Computed values

Crystal	Symmetry	Case	Theory	Remark	Result	observed
TaSiC2	P3m1	-	DFT (PBEsol)	doubtful: it includes the strain energy of another functional's geometry	formation energy per atom 0.08 eV/atom	-
HfZrGe2O8	I-4	-3% biaxial strain in the (001) plane	DFT (PBEsol)	-	harmonic mean of the directional hole effective masses 1.418 m_e; strain energy 29.32 meV per atom; average in-plane stress (tensile positive) -15.46 GPa	-
KLaZr2O6	I-42m	at 3 GPa	DFT (PBE)	-	computed lowest direct band-gap energy E$_{dir}$ 3.597 eV	-
NbAs	I41md	-	PET-OMAD-S (machine-learned potential)	without LO-TO splitting	highest optical phonon frequency at Γ 272 cm⁻¹	highest zone-centre phonon = 275 cm⁻¹ (body-centred tetragonal, non-centrosymmetric (C4v), single crystal, 300 K, Raman spectroscopy)